First-principles data

formula	symmetry	system	lab value	method	remark	result
cubic ordered CuI0.25Cl0.75	P-43m, No. 215	ε_biax = -1% in the (111) plane	-	DFT-PBEsol	-	cell volume per atom 20.4 Å³/atom
Mn2BiCl	P3m1	at 6 GPa	-	revPBE	-	maximum site-projected spin moment 3.625 Bohr magnetons
trigonal Te	-	uniaxial strain ∥ [11-20]: -0.75%	unstrained Te (hexagonal (trigonal symmetry), P3121): a = 4.45, c = 5.91 Å; unstrained Te (rhombohedral, P3121): density = 6.232 g/cm³	PBE+D3(BJ)	-	unit cell dimension a 4.296 Å; c-axis lattice parameter 5.971 Å; theoretical density 6.693 g/cm^3; avg. NN distance rNN 2.937 Å; shortest Te nearest-neighbour distance 2.936 Å; distance from tellurium to the furthest atom in its first coordination sphere 2.938 Å
monoclinic ordered Hf0.25Zr0.25Ti0.5O2	C2/m, No. 12	ε_biax = -0.5% in the (100) plane	-	LAK	-	hole effective mass mh* harmonically averaged over directions 2.020 mₑ
hexagonal Be1 Ga2 P2 S1	P-6m2, No. 187	-	-	DFT (LDA)	-	theoretical electronic band gap 0.00 eV
rhombohedral ordered Ga0.6Al0.4P0.2As0.8	R3m, No. 160	-	-	DFT-PBE	-	formation energy from the elements -0.41 eV/atom
VFe2Co	P4/mmm	+1.5% uniaxial strain along [100]	-	DFT-PBEsol	doubtful	cell volume per atom 11.2 Å³/atom
CsCl-type CsI	Pm-3m	-3.6% biaxial strain in the (110) plane, other dimensions held	unstrained CsI (Pm-3m): band gap = 6.14 eV (9 K, three-photon spectroscopy)	HSE06@PBE	-	theoretical smallest direct gap 4.832 eV
Pb2TiSnO6	Pmm2	-	-	DFT-PBEsol	-	theoretical electronic band gap 2.14 eV
hexagonal Pb1 Si1 Ti2	P-6m2, No. 187	-	-	DFT-PBEsol	-	cell volume per atom 19.2 Å³/atom
orthorhombic Al1 Cd1 In1 O4	Imma, No. 74	-	-	SCAN	doubtful: it includes the strain energy of another functional's geometry	formation energy from the elements -2.20 eV/atom
TiPt2Se6	P-3m1	-	-	PBE+D3(BJ)	-	cell volume per atom 20.5 Å³/atom
rhombohedral Ga1 In1 Se3	R-3c, No. 167	-	-	DFT-PBE	-	theoretical density 5.694 g/cm^3; avg. NN distance rNN 2.604 Å; unit cell dimension a 6.901 Å; c-axis lattice parameter 17.88 Å; mean bond length between the Ga site and its 6 nearest neighbours 2.630 Å
α-V2O5	Pmmn	+1.5% biaxial strain in the (100) plane	-	DFT-r2SCAN	-	distance from oxygen to the furthest atom in its first coordination sphere 2.066 Å; out-of-plane strain ε⊥ for the (100) orientation -0.975 %
tetragonal Ga1 Li1 O2	P4/mmm, No. 123	-	-	PBEsol+D3(BJ)	-	hole effective mass mh* harmonically averaged over directions 1.169 mₑ
orthorhombic O1 Sn1	Pmn21, No. 31	-	O1 Sn1 (P4/nmm): smallest direct gap = 2.27 eV	DFT (LDA)	-	theoretical smallest direct gap 1.989 eV
rhombohedral C2 Ge1 Sc4	R3m, No. 160	-	-	DFT (LDA)	-	cell volume per atom 17.6 Å³/atom
zinc-blende ScN	F-43m, No. 216	-	ScN (Fm-3m): highest zone-centre phonon = 340.7 cm⁻¹ (film, spectroscopic ellipsometry)	DFT-PBE	without LO-TO splitting	highest Γ-point phonon frequency 483 cm^-1
TiSiC2	P3m1	-0.8% biaxial strain in the (0001) plane	-	AM05	-	theoretical electronic band gap 0.63 eV
tetragonal Co1 Pd1 Ru2	P4/mmm, No. 123	-	-	DFT (LDA)	doubtful	magnetic moment 0.31 μB/atom
monoclinic C7 Sn1	Cm, No. 8	-	-	DFT-PBEsol	-	formation energy from the elements 0.71 eV/atom
zinc-blende AlAs	F-43m, No. 216	ε_biax = -3% in the (110) plane	-	DFT-r2SCAN	-	strain energy 21.31 meV per atom; ⟨σ∥⟩ (tension positive) -5.041 GPa
BaZrAl4Ge4	P2/m	-1.5% biaxial strain in the (001) plane	-	DFT-PBEsol	-	density of electronic states g(E) within roughly 0.2 eV on either side of the Fermi level 0.400 states/eV per atom
orthorhombic Br1 Cs1 I5 Rb1 Si1	Imm2, No. 44	(001) in-plane biaxial strain of +2.4%, no out-of-plane cell relaxation	-	GLLB-SC	-	CBM effective mass 0.42 mₑ